Computed values

Formula  Space group  Method  Average volume per atom [Å^3/atom]  lab value
Hf2 Se1 Si2 Te1  No. 99  r2SCAN+rVV10  20.2  -
Sr2TeSe  R-3m  r2SCAN+rVV10  33.6  -
lithium germanide Li4Ge  No. 87  r2SCAN+rVV10  15.5  -
Mg2 S1 Se1  No. 62  SCAN  24.3  -
sodium zirconium cobalt arsenide NaZr6Co4As7  No. 156  r2SCAN  18.7  -
Ba8 Ir1 O64 Se8 V15  No. 6  r2SCAN  14.0  -
In3 S2 Sb1  No. 31  r2SCAN+rVV10  24.5  -
ferroelectric orthorhombic ZrO2  -  r2SCAN  11.4  volume = 11.28 Å³/atom (diffraction)
TiO2-II  No. 60  r2SCAN+U  10.3  TiO2 (P42/mnm): volume = 10.40 Å³/atom (diffraction)
Ag2 Mg1 Si1 Te4  No. 82  r2SCAN+rVV10  30.7  -
scandium rhenium silicide Sc2Re3Si  No. 194  r2SCAN  16.6  -
Ba16 Cu7 La1 O48 Ta1 Te7  No. 123  r2SCAN+U  14.0  -
As2 In1 O6  No. 161  HSE06  14.8  -
thallium copper telluride TlCu3Te3  No. 63  r2SCAN  27.0  -
C5 O1 Ti6  No. 123  r2SCAN  10.1  -
Ni45Ag14Ge16  P-3  r2SCAN  12.3  -
barium iridium oxide Ba2IrO6  No. 225  r2SCAN  15.2  -
Cu2 Se4 Si1 Zn1  No. 113  r2SCAN  21.2  -
tungsten molybdenum sulfide W13Mo3S31  No. 160  r2SCAN+rVV10  18.3  -
AgZn2InS4  I-42m  HSE06  22.2  -
rhodium telluride RhTe2  No. 12  r2SCAN+rVV10  23.7  RhTe2 (Pa-3): volume = 22.27 Å³/atom (diffraction)
MgVSi2O6  P21/c  r2SCAN+U  10.7  -
BaHf3TiV7O24  P1  HSE06  14.4  -
SrAgAs  P63/mmc  r2SCAN  24.9  volume = 24.55 Å³/atom (diffraction)
Hf24ZrSi7O64  P-42m  r2SCAN  10.6  -
Gd8RuTa7O32  C2  r2SCAN  12.6  -
Bi1 F3 O3 Sr1 Ti1  No. 7  r2SCAN+rVV10  12.9  -
Ba3Ti2O5Br2  I4/mmm  r2SCAN+rVV10  18.1  -
Cu1 Hf1 Na1 Nd3 O28 S4 Te4  No. 1  r2SCAN+U  14.0  -
vanadium manganese boride VMnB8  No. 18  r2SCAN  7.4  -
WIr3  Pmmn  r2SCAN  14.5  WIr3 (P63/mmc): volume = 14.35 Å³/atom (diffraction)
barium vanadium oxide BaV2O6  No. 60  r2SCAN  14.9  -